First-principles data

Within DFT-r2SCAN, the Zr-Ta-Al compound ZrTa3Al2 (space group Fmm2, orthorhombic) is found to have a volume per atom of 18 Å^3/atom.
Within DFT-r2SCAN, Ta2NbWO6 (tantalum niobium tungsten oxide) (space group R3, rhombohedral) is found to have a volume per atom of 11 Å^3/atom.
Within DFT-PBEsol, CaCdO2 (calcium cadmium oxide) (space group Pnma, orthorhombic) is found to have a volume per atom of 13 Å^3/atom.
Within SevenNet-0 (machine-learned potential), TaNbGe (tantalum niobium germanide) (space group Fmmm, orthorhombic) is found to have a volume per atom of 17 Å^3/atom.
Experiment gives SrAgBi (P63/mmc) a volume of 29.10 Å³/atom (diffraction). Within SCAN, the Sr-Ag-Bi compound SrAgBi (space group P63/mmc, hexagonal) is found to have a volume per atom of 30 Å^3/atom.
Within DFT-PBEsol, Ca2ThTe2S2 (space group Cmmm) is found to have a volume per atom of 30 Å^3/atom.
InGaPSb (space group R3m, rhombohedral) was studied in DFT-HSE06, where its volume per atom equals 27 Å^3/atom.
YAgS2 (yttrium silver sulfide) (space group P2/m, monoclinic) was studied in HISS, where its volume per atom equals 23 Å^3/atom.
Within Stillinger-Weber (force field), CdHg3Se4 (cadmium mercury selenide) (space group P-43m, cubic) is found to have a volume per atom of 28 Å^3/atom.
Within vdW-DF2, the Sr-Pd-Zn-Ga compound SrPdZnGa (space group Cm, monoclinic) is found to have a volume per atom of 25 Å^3/atom.
Within AM05, Ag2LuBiTe4 (silver lutetium bismuth telluride) (space group P2/m, monoclinic) is found to have a volume per atom of 28 Å^3/atom.
Within SCAN+rVV10, ZnRh2NiC (space group P4/mmm) is found to have a volume per atom of 12 Å^3/atom.